{"compound": "LaMn2Si2", "space_group": "I4/mmm", "observed": "net moment = 0.688 μB/atom (give or take 0.08, the ferromagnetic component of a canted order, at 3 K, by neutron diffraction, on a powder)", "method": "DFT (PBEsol)", "remark": "the magnetic order is undecided", "magnetization M [μB/atom]": 0.00}
{"compound": "YZr2Ga", "space_group": "P4/mmm", "method": "r2SCAN+rVV10", "magnetization M [μB/atom]": 0.00}
{"compound": "MgAg₂GeTe₄", "space_group": "I4̄, tetragonal", "method": "r2SCAN meta-GGA", "magnetization M [μB/atom]": 0.00}
{"compound": "Ca2PF", "space_group": "R-3m", "method": "r2SCAN meta-GGA", "magnetization M [μB/atom]": 0.00}
{"compound": "SnHgAg₂Te₂S₂", "space_group": "C2, monoclinic", "method": "r2SCAN meta-GGA", "magnetization M [μB/atom]": 0.00}
{"compound": "monoclinic Nb6C5", "space_group": "C2/m", "method": "r2SCAN meta-GGA", "magnetization M [μB/atom]": 0.00}
{"compound": "SrYSi4N7", "space_group": "P63mc", "method": "HSE06 hybrid DFT", "magnetization M [μB/atom]": 0.00}
{"compound": "Sn₂Zn₃Pt₂", "space_group": "P6₃/mmc, hexagonal", "method": "r2SCAN meta-GGA", "magnetization M [μB/atom]": 0.00}